Computed values

Calculations on GeSiO4 in P21/c (+0.75% uniaxial strain along [001]) with DFT-r2SCAN yield a unit-cell parameter a of 5.115 Å, a lattice constant b of 4.293 Å, a c-axis length of 5.143 Å, a mass per unit volume of 5.316 g cm⁻³, a nearest-neighbor distance averaged over all atoms of 1.785 Å and a minimum first-shell distance around Ge of 1.861 Å.
With DFT-PBEsol, we obtain for ordered TiGe₀.₅Si₁.₅ in P2/c (ε_biax = +2% in the (001) plane) a unit-cell parameter a of 4.910 Å, a lattice constant b of 8.443 Å, a c-axis length of 4.920 Å, a mass per unit volume of 4.750 g cm⁻³, a nearest-neighbor distance averaged over all atoms of 2.550 Å and a minimum first-shell distance around Ti of 2.556 Å.
Calculations on ZnCd₂Te₃ in I-4m2 (ε_biax = -1% in the (001) plane) with DFT-PBE yield a unit-cell parameter a of 4.512 Å, a c-axis length of 19.65 Å, a mass per unit volume of 5.589 g cm⁻³, a nearest-neighbor distance averaged over all atoms of 2.764 Å, a minimum first-shell distance around Zn of 2.695 Å and a longest Zn bond length in the first coordination shell of 2.695 Å.
Calculations on Hg₃Sb in Pmmm (external pressure of 8 GPa) with DFT-PBEsol (remark: doubtful: the cells may differ in a second way, such as a distortion that only some of them made, so their differences needn't come from the stated change) yield a unit-cell parameter a of 3.162 Å, a lattice constant b of 5.249 Å, a c-axis length of 5.249 Å, a nearest-neighbor distance averaged over all atoms of 3.064 Å, a minimum first-shell distance around Sb of 3.064 Å and a longest Sb bond length in the first coordination shell of 3.162 Å.
With DFT-PBE, we obtain for SnTiSr₂O₆ in I4/m (+1% [001] uniaxial strain) a unit-cell parameter a of 5.638 Å, a c-axis length of 8.198 Å, a mass per unit volume of 5.579 g cm⁻³, a nearest-neighbor distance averaged over all atoms of 2.120 Å, a minimum first-shell distance around Ti of 1.972 Å and a longest Ti bond length in the first coordination shell of 2.000 Å.
Calculations on w-InN (ε_biax = +2% in the (0001) plane) with DFT-PBEsol yield a unit-cell parameter a of 3.602 Å, a c-axis length of 5.613 Å, a mass per unit volume of 6.782 g cm⁻³, a nearest-neighbor distance averaged over all atoms of 2.171 Å, a minimum first-shell distance around In of 2.171 Å and a longest In bond length in the first coordination shell of 2.175 Å. As measured, unstrained InN (hexagonal, P63mc) has a = 3.533, c = 5.693 Å. As measured, unstrained InN (wurtzite, P63mc) has a density of 6.78 g/cm³.
Calculations on EuPd2Sb2 in P4/nmm with PBE+U yield a unit-cell parameter a of 4.702 Å and a c-axis length of 10.71 Å. When EuPd2Sb2 (P4/nmm) is measured, a = 4.629, c = 10.568 Å (295 K, X-ray diffraction).
Calculations on Mn₁₆Hf₆Ge₇ in Fm-3m with DFT-PBE yield a unit-cell parameter a of 11.81 Å.
Calculations on SnZrSSe₃ in P3m1 (ε_biax = +2% in the (0001) plane) with PBE+D3(BJ) yield a unit-cell parameter a of 3.834 Å, a c-axis length of 11.83 Å, a mass per unit volume of 5.280 g cm⁻³, a nearest-neighbor distance averaged over all atoms of 2.679 Å, a minimum first-shell distance around Se of 2.726 Å and a longest Se bond length in the first coordination shell of 2.728 Å.
With rev-vdW-DF2, we obtain for ordered MoS₁.₂₅Se₀.₇₅ in P3m1 (ε_biax = +2% in the (0001) plane) a unit-cell parameter a of 3.281 Å, a c-axis length of 24.92 Å, a mass per unit volume of 5.581 g cm⁻³, a nearest-neighbor distance averaged over all atoms of 2.458 Å, a minimum first-shell distance around Mo of 2.426 Å and a longest Mo bond length in the first coordination shell of 2.543 Å.
Calculations on Ti₂HfPb₃O₉ in Cmmm (external pressure of 6 GPa) with DFT-r2SCAN yield a unit-cell parameter a of 5.599 Å, a lattice constant b of 16.78 Å, a c-axis length of 3.983 Å, a mass per unit volume of 9.226 g cm⁻³, a nearest-neighbor distance averaged over all atoms of 2.079 Å and a minimum first-shell distance around O of 1.896 Å.
With PBE+D3(BJ), we obtain for 1T-PtSe₂ in P-3m1 (ε_biax = -2.25% in the (0001) plane) a unit-cell parameter a of 3.687 Å, a c-axis length of 4.984 Å, a mass per unit volume of 9.990 g cm⁻³, a nearest-neighbor distance averaged over all atoms of 2.509 Å, a minimum first-shell distance around Pt of 2.509 Å and a longest Pt bond length in the first coordination shell of 2.509 Å. Measurements on unstrained PtSe2 (1T, P-3m1) find a = 3.728, c = 5.081 Å. Measurements on unstrained PtSe2 (P-3m1) find a density of 9.53 g/cm³.